Q: What does PBEsol give for Ni2LuB2C (I4/mmm) (uniaxial [110] strain of +1.5%)?
A: The mean transverse strain ε_trans is -0.377 %.

Task: estimate the r²SCAN result for lanthanum yttrium tantalum oxide (La2YTaO7) (Cmmm).
Answer: hole effective mass (harmonic mean over directions) 2.039 m₀

Task: estimate the LDA result for In5AlAs6 (P3m1).
Answer: mean atomic volume 26.6 Å^3/atom

Q: What does PET-OMat-S (machine-learned potential) give for Ag7Cd (Cmmm) (-1% biaxial strain in the (010) plane)?
A: The mean atomic volume is 18.1 Å^3/atom.

Task: estimate the PBE result for an isolated sheet of GeS2 (ε_biax = -0.8% in plane) (remark: without LO-TO splitting).
Answer: highest optical phonon frequency at Γ 460 1/cm

Task: estimate the PBEsol result for HfGeO4 (Cmmm) (-1.6% biaxial strain in the (010) plane).
Answer: softest optical mode frequency at q = 0 (negative if unstable) 99.91 1/cm, mean electronic dielectric constant ε∞ 4.588 and zero-frequency electronic refractive index (directional average) 2.142

Task: estimate the PBE+U result for silver chromium manganese oxide (Ag2Cr2MnO7) (P-421m).
Answer: magnetic moment per atom 0.58 μ_B/atom

Experimentally, LiIn (Fd-3m) has a volume of 19.53 Å³/atom (diffraction).
Task: estimate the PBEsol result for the Li-In compound LiIn (Pm-3m).
Answer: mean atomic volume 18.6 Å^3/atom